First-principles data

AM05 run on MgHg2Zn3Te6 (Pmm2), at 1 GPa finished: calculated energy gap = 0.55 eV
SCAN+rVV10 run on half-Heusler GdPdBi finished: magnetic moment per atom = 2.34 μB per atom
PBEsol run on CuGaCl3Br (P1) finished: ε(0) = 5.2
evGW0@PBEsol run on monoclinic Ba2BiTaO6, uniaxial [001] strain of +0.75% finished: calculated energy gap = 3.56 eV; vs experimental value: Ba2BiTaO6 (R-3): band gap 3.2 eV (film, 40 nm, optical absorption)
HSE06 run on SrRuTeO6 (P312) finished: formation enthalpy = -1.66 eV/atom
HSE12s run on Cu2ZnGeTe3Se (P1), P1 order with 42% unlike pairs finished: calculated energy gap = 0.40 eV
mBEEF run on Zr5Mn4Ru (P4/mmm), on the lattice of Nb5Mn4Ru (remark: doubtful) finished: density of electronic states g(E) within roughly 0.2 eV on either side of the Fermi level = 0.736 states/eV per atom, spin polarization near the Fermi level = -42.79 %
r2SCAN run on Sc2In2Al3N7 (Cm), uniaxial [010] strain of -2.4% finished: calculated lowest direct bandgap = 2.675 eV
optB88-vdW run on GePb8C3 (P3m1) finished: density of electronic states g(E) within roughly 0.4 eV on either side of the Fermi level = 0.426 states/eV per atom
r2SCAN run on ZnCuAl4O8 (F-43m), at 2 gigapascals finished: density of electronic states g(E) within roughly 0.4 eV on either side of the Fermi level = 0.222 states/eV per atom, spin polarization near the Fermi level = -97.99 %, largest atomic spin magnetic moment = 0.650 μB
r2SCAN run on SnTe3 (Cmcm) finished: calculated energy gap = 0.00 eV
PBEsol run on TiNb2AlC2 (P63/mmc) finished: elastic stiffness coefficient c33 = 339.2 GPa, elastic stiffness coefficient c44 = 156.2 GPa, ν (Hill average) = 0.228, longitudinal sound speed in the polycrystalline material = 7.879 km/s, shear sound speed (polycrystalline) = 4.677 km/s, Debye temperature from elastic constants = 658.8 K